When TiAl7 (Fm-3m) (+2% biaxial strain in the (001) plane) is calculated with r2SCAN, the V/N is 16.2 Å3/atom. We ran r2SCAN+D3(BJ) on HfPtSe4 (P1) (Cm order with 67% unlike pairs) and found that its V/N is 23.3 Å3/atom. When rhombohedral Se8 Sn1 Tl4 (#160) is calculated with SCAN+rVV10, the V/N is 28.7 Å3/atom. When rhombohedral As8 Te3 (#166) ((0001) in-plane biaxial strain of -3%) is calculated with r2SCAN+D3(BJ), the V/N is 23.9 Å3/atom. When tetragonal Co1 Ni1 Y2 (#123) is calculated with PBEsol, the V/N is 18.2 Å3/atom. When cubic GeTe is calculated with PET-OMat-S (machine-learned potential), the V/N is 27.0 Å3/atom. In experiments on it, the volume is 27.27 Å³/atom (diffraction). When In4BPAs4 (Imm2) is calculated with PBEsol, the V/N is 24.1 Å3/atom. We ran LDA on orthorhombic Al2 As3 In1 (#44) and found that its V/N is 23.9 Å3/atom.